DFT results

PBE run on In2GaAsSb2 (Imm2), [010] axis strained uniaxially by +2.25% finished: longest distance from Sb to its first shell of neighbours = 2.895 Å, mean transverse strain = -0.566 %
HSE06 run on zinc indium selenide (I-4), +1.5% equibiaxial strain in (001) finished: calculated smallest direct gap = 1.945 eV; vs experiment: unstrained ZnIn2Se4 (thiogallate, I-4): smallest direct gap 1.82 eV (300 K, optical)
PBEsol run on Ni2NBr (P3m1), at 15 GPa finished: change in volume = -9.742 %
PBE run on RbAu3O2 (P-3m1) finished: formation energy = -0.42 eV per atom
PBE run on SnGe3O8 (C2/m), ε_biax = +1% in the (001) plane, all other strains zero finished: mean distance to the nearest neighbour = 1.937 Å, shortest distance from O to its first shell of neighbours = 1.910 Å, longest distance from O to its first shell of neighbours = 2.093 Å
PBEsol+SOC run on AuCuSn8 (C222) (remark: doubtful) finished: density of states within about 0.2 eV of the Fermi level = 0.453 states/eV per atom
MACE-MPA-0 (machine-learned potential) run on BaPbHf2O6 (P4/mmm), -1.5% equibiaxial strain in (001) (remark: without LO-TO splitting) finished: highest zone-center phonon = 708 cm⁻¹
PBE run on wurtzite zinc oxide, +2% uniaxial deformation along [11-20], cell otherwise fixed finished: calculated smallest direct gap = 0.676 eV; vs experiment: unstrained ZnO (P63mc): band gap 3.2 eV (bulk)
LDA run on Ge4SSe2Te (Pm), [010] axis strained uniaxially by -2.25% finished: electron effective mass = 0.25 electron masses
PBE run on YCu (Pm-3m) finished: density of states within about 0.2 eV of the Fermi level = 0.602 states/eV per atom, mean Fermi velocity = 5.661 10⁵ m/s, shear modulus (Hill average) = 35.38 GPa, Young's modulus (Hill average) = 90.62 GPa, elastic constant C11 = 114.5 GPa, elastic constant C12 = 46.00 GPa; vs experiment: C11 113.4 GPa (300 K, experiment quoted from Morris et al. 2004), C12 47.7 GPa
PBEsol run on B3 magnesium sulfide finished: formation energy = -1.41 eV per atom; vs experiment: MgS (Fm-3m): formation enthalpy -347 kJ/mol (298 K)
HSE06 run on ZrSe2, sheet finished: calculated smallest direct gap = 1.849 eV
PET-OMAD-S (machine-learned potential) run on altaite (lead telluride) finished: bulk modulus = 40 GPa; vs experiment: bulk modulus 41 GPa (rock-salt)
EAM (force field) run on Ti2TaWCo8 (R3m), -1% biaxial strain in the (0001) plane finished: energy relative to the unstrained cell = 2.606 meV/atom, mean in-plane stress, positive in tension = -3.278 GPa
PBE run on Hg4MgSeTe4 (I-4), [110] axis strained uniaxially by +0.75% finished: energy relative to the unstrained cell = 0.133 meV/atom, uniaxial stress, positive in tension = 0.195 GPa
MEAM (force field) run on PtCu (P4mm), [100] axis strained uniaxially by -4.5% finished: energy relative to the unstrained cell = 16.00 meV/atom, uniaxial stress, positive in tension = -9.219 GPa
PBEsol run on Li2AsCl (P-6m2), at a pressure of 8 GPa finished: volume = 15.1 Å³ per atom
PBEsol run on NaMgHBr2 (P2/m) (remark: without LO-TO splitting) finished: highest zone-center phonon = 1517 cm⁻¹
rSCAN run on TiMo (Cmmm), +2.4% shear strain between [100] and [010] finished: density of states within about 0.2 eV of the Fermi level = 1.105 states/eV per atom, mean Fermi velocity = 4.657 10⁵ m/s, energy relative to the unstrained cell = 1.370 meV/atom, shear stress = 1.182 GPa
PBEsol run on Pt2GeSi (P21/m) (remark: doubtful: it includes the strain energy of another functional's geometry) finished: formation energy = -0.61 eV per atom
r2SCAN run on Mg2LaTaO6 (R-3) finished: calculated smallest direct gap = 4.449 eV
PBE run on NbSiC2 (P3m1) finished: volume = 12.3 Å³ per atom
PBE run on Ge3Si3N8 (Cc), +3% biaxial strain in the (010) plane finished: energy relative to the unstrained cell = 23.69 meV/atom, mean in-plane stress, positive in tension = 10.46 GPa
PBEsol run on V2SiN (P4/mmm) (remark: not the ground state) finished: density of states within about 0.2 eV of the Fermi level = 0.882 states/eV per atom, mean Fermi velocity = 3.564 10⁵ m/s, spin polarisation near the Fermi level = 4.57 %, largest spin moment on one atom = 0.183 μB